Simulation summary

| crystal | symmetry | theory | result | experiment |
|---|---|---|---|---|
| crocoite (PbCrO4) | - | HSE06, corrected for spin-orbit coupling | computed electronic band gap 3.02 eV | optical gap 2.3 eV (at room temperature, by optical absorption, on a natural crystal) |
| orthorhombic InBr | #63 | DFT-LDA | static k value 40.0 | static permittivity 34.7 |
| orthorhombic Sr2Bi2O5 | #62 | r²SCAN+rVV10 | formation enthalpy -2.18 eV atom⁻¹ | - |
| orthorhombic InI | #63 | SCAN | computed electronic band gap 1.72 eV | - |
| monoclinic Zn2MoO4(TeO3) | #4 | r²SCAN+rVV10 | computed minimum direct band gap 3.78 eV | - |
| orthorhombic GdPt | #62 | r2SCAN meta-GGA | cell parameter a 7.192 angstrom; cell length b 4.505 angstrom; unit-cell parameter c 5.621 angstrom | a = 7.088, b = 4.499, c = 5.591 Å (polycrystal, diffraction, on the paper's own axes) |
| C15 Laves phase TaV2 | - | r2SCAN meta-GGA | elastic stiffness coefficient c44 25.2 GPa; elastic stiffness coefficient c66 25.2 GPa | - |
| tetragonal MnPt | #123 | r²SCAN+rVV10 | cell parameter a 2.820 angstrom; unit-cell parameter c 3.647 angstrom | a = 2.726, c = 3.712 Å (diffraction) |